HSE run on silicon disulfide (SiS₂) in P3₂21, No. 154 (remark: without LO-TO splitting) finished: highest optical phonon frequency at Γ = 554 1/cm; vs observed: SiS2 (bulk chain structure of edge-sharing tetrahedra, Ibam): highest zone-centre phonon 630 cm⁻¹ (Raman)
GGA-PBEsol run on YTeBr in P4/nmm, No. 129 (remark: without LO-TO splitting) finished: highest optical phonon frequency at Γ = 195 1/cm
PET-OMAD-S+D3(BJ) (machine-learned potential) run on MgHg₂Zn₅Te₈ (magnesium mercury zinc telluride) in P3m1, No. 156 (remark: without LO-TO splitting) finished: highest optical phonon frequency at Γ = 293 1/cm
HSE run on Ca2MnO3 in Immm (remark: without LO-TO splitting) finished: highest optical phonon frequency at Γ = 696 1/cm
LDA run on BiAgOSe in P4/nmm, No. 129 (remark: without LO-TO splitting) finished: highest optical phonon frequency at Γ = 411 1/cm
HSE run on WNi₂ intermetallic in Immm, No. 71, +2% biaxial strain parallel to (001) (remark: without LO-TO splitting) finished: highest optical phonon frequency at Γ = 274 1/cm
r²SCAN run on NaBHfO₄ in I4̄, No. 82 (remark: without LO-TO splitting) finished: highest optical phonon frequency at Γ = 946 1/cm
GGA-PBEsol run on RbK₃Na₂As₂ (rubidium potassium sodium arsenide) in P3m1, No. 156, [112̄0] axis strained uniaxially by -1% (remark: without LO-TO splitting) finished: highest optical phonon frequency at Γ = 165 1/cm
PET-OMat-S (machine-learned potential) run on Pb2SeTe in I-42d (remark: without LO-TO splitting) finished: highest optical phonon frequency at Γ = 117 1/cm
MACE-MPA-0 (machine-learned potential) run on PtLaGe₂Si in I4mm, No. 107 (remark: without LO-TO splitting) finished: highest optical phonon frequency at Γ = 322 1/cm
EAM (force field) run on Pt₅Ag intermetallic in Cmmm, No. 65 (remark: without LO-TO splitting) finished: highest optical phonon frequency at Γ = 183 1/cm
r²SCAN run on Pb₂Sb₂O₄BrCl in Amm2, No. 38, [001] axis strained uniaxially by -0.8% (remark: without LO-TO splitting) finished: highest optical phonon frequency at Γ = 569 1/cm
GGA-PBEsol run on MgYZnGa intermetallic in F4̄3m, No. 216 (remark: without LO-TO splitting) finished: highest optical phonon frequency at Γ = 217 1/cm
HSE run on Sc4GaN5 in R-3m (remark: without LO-TO splitting) finished: highest optical phonon frequency at Γ = 704 1/cm
GGA-PBEsol run on LiBiS₂ (lithium bismuth sulfide) in R3̄m, No. 166, -1.5% biaxial strain parallel to (0001) (remark: without LO-TO splitting) finished: highest optical phonon frequency at Γ = 276 1/cm
PET-MAD-S 1.6 (machine-learned potential) run on Zr₄CN₃ in R3̄m, No. 166, +3% [0001]/[11̄00] shear strain (remark: without LO-TO splitting) finished: highest optical phonon frequency at Γ = 569 1/cm
r²SCAN run on Zn4SSeTe2 in P3m1 (remark: without LO-TO splitting) finished: highest optical phonon frequency at Γ = 310 1/cm
GFN1-xTB (tight binding) run on InAl3P2SbAs in Amm2 (remark: without LO-TO splitting) finished: highest optical phonon frequency at Γ = 395 1/cm
GGA-PBEsol run on CuBiSeO in P4/nmm, No. 129, under 12 GPa (remark: without LO-TO splitting) finished: highest optical phonon frequency at Γ = 463 1/cm
r²SCAN run on TiCr₅Ga₂ intermetallic in P4̄m2, No. 115 (remark: without LO-TO splitting) finished: highest optical phonon frequency at Γ = 338 1/cm
HSE run on LiCaRuGa₃ intermetallic in R3m, No. 160, -0.75% biaxial strain parallel to (0001) (remark: without LO-TO splitting) finished: highest optical phonon frequency at Γ = 356 1/cm
GGA-PBEsol run on RbNaMg₂Bi₂ intermetallic in P4mm, No. 99 (remark: without LO-TO splitting) finished: highest optical phonon frequency at Γ = 251 1/cm
PET-MAD-S 1.6 (machine-learned potential) run on ScGa₂AlN₄ (scandium gallium aluminum nitride) in R3̄m, No. 166 (remark: without LO-TO splitting) finished: highest optical phonon frequency at Γ = 773 1/cm
r²SCAN run on HfSi2GeS8 in Cmm2 (remark: without LO-TO splitting) finished: highest optical phonon frequency at Γ = 441 1/cm